Cd4S2SeTe in R3m, +0.75% uniaxial strain along [1-100] by Stillinger-Weber (force field) (remark: without LO-TO splitting) -> ω_max(Γ) 360 cm-1
BaInSiH in P3m1 by PBEsol (remark: without LO-TO splitting) -> ω_max(Γ) 947 cm-1
PbTe in P63/mmc, +1.2% biaxial strain in the (11-20) plane by MACE-MPA-0 (machine-learned potential) (remark: without LO-TO splitting) -> ω_max(Γ) 99 cm-1 [experiment: unstrained PbTe (Fm-3m): highest zone-centre phonon 31.7 cm⁻¹ (a transverse optical mode, at 300 K)]
InGa2AlAs4 in Pmm2, -1.6% biaxial strain in the (001) plane by HSE06 (remark: without LO-TO splitting) -> ω_max(Γ) 385 cm-1
IBr in P21/c, on the lattice of ICl by HSE06+D3(BJ) (remark: without LO-TO splitting) -> ω_max(Γ) 248 cm-1
TaNbGe in Fmmm by PBEsol (remark: without LO-TO splitting) -> ω_max(Γ) 306 cm-1
AgCuMgSnTe4 in I-4 by r²SCAN (remark: without LO-TO splitting) -> ω_max(Γ) 254 cm-1
CdHg2Zn2Te5 in R3m by PET-MAD-S 1.6 (machine-learned potential) (remark: without LO-TO splitting) -> ω_max(Γ) 188 cm-1
ordered Mg0.5Cd0.5O in R-3m by PBEsol (remark: without LO-TO splitting) -> ω_max(Γ) 493 cm-1
Sr2LaFeO6 in Fm-3m, on the lattice of Ba2LaFeO6 by PBEsol (remark: without LO-TO splitting) -> ω_max(Γ) 717 cm-1
TiNbMoCu in F-43m, +1% biaxial strain in the (001) plane, other dimensions held by PET-MAD-S 1.6 (machine-learned potential) (remark: without LO-TO splitting) -> ω_max(Γ) 231 cm-1
Hf4N in Cmmm by HSE06 (remark: without LO-TO splitting) -> ω_max(Γ) 543 cm-1
NaBi2TaO6 in R3, +3% biaxial strain in the (10-10) plane, other dimensions held by PBEsol (remark: without LO-TO splitting) -> ω_max(Γ) 696 cm-1
HfTiSe2Te2 in P3m1, +2% biaxial strain in the (0001) plane, other dimensions held by rVV10 (remark: without LO-TO splitting) -> ω_max(Γ) 250 cm-1
BiSbSeTe2 in P2/m, +1.5% uniaxial strain along [010] by BEEF-vdW (remark: without LO-TO splitting) -> ω_max(Γ) 159 cm-1
CaRuCu2 in R3m by HSE06 (remark: without LO-TO splitting) -> ω_max(Γ) 242 cm-1
GaTaO4 in Cmmm by SevenNet-l3i5 (machine-learned potential) (remark: without LO-TO splitting) -> ω_max(Γ) 775 cm-1
BaSnF6 in Fm-3m, +0.8% biaxial strain in the (001) plane by PBEsol+D3 (remark: without LO-TO splitting) -> ω_max(Γ) 568 cm-1
BaMgPd2Al2 in P-3m1 by r²SCAN (remark: without LO-TO splitting) -> ω_max(Γ) 311 cm-1
Ag2ZnBr4 in I-4 by SevenNet-0 (machine-learned potential) (remark: without LO-TO splitting) -> ω_max(Γ) 190 cm-1
ScZn2GaAl in Imm2 by PBEsol (remark: without LO-TO splitting) -> ω_max(Γ) 301 cm-1
Ga5N2As2Sb in R3m, +1% biaxial strain in the (0001) plane by PBEsol (remark: doubtful: differences from other cells or methods may come from unequal k-meshes, smearings or other settings; without LO-TO splitting) -> ω_max(Γ) 593 cm-1
BeHgCdTe3 in Imm2, on the lattice of BeHgZnTe3 by PBEsol (remark: without LO-TO splitting) -> ω_max(Γ) 451 cm-1
CdHg6S7 in R3m by Stillinger-Weber (force field) (remark: without LO-TO splitting) -> ω_max(Γ) 367 cm-1